{"compound": "δ′-niobium mononitride", "space_group": "P6_3/mmc, #194", "experiment": "NbN (hexagonal epsilon, P63/mmc): shear modulus 201 GPa (ceramic, 300 K, ultrasonic measurements); NbN (hexagonal epsilon-NbN, P63/mmc): Poisson's ratio 0.272 (ceramic, 300 K, ultrasonic interferometry); NbN (hexagonal): Young's modulus 480 GPa", "method": "DFT-LDA", "density of states N(E) averaged over approximately EF ± 0.2 eV [states/eV per atom]": 0.311, "mean Fermi velocity ⟨vF⟩ [10⁵ m/s]": 4.362, "Hill-averaged shear modulus GH [GPa]": 199.7, "VRH Young's modulus [GPa]": 501.9, "energy relative to the WC-type phase [meV/atom]": 151.7, "νH": 0.257}
{"compound": "Bi2FeScO6", "space_group": "P4/mmm", "method": "DFT (PBEsol)", "density of states N(E) averaged over approximately EF ± 0.2 eV [states/eV per atom]": 0.500, "spin polarization near the Fermi level [%]": -77.01, "maximum atom-resolved spin moment [μB]": 2.297}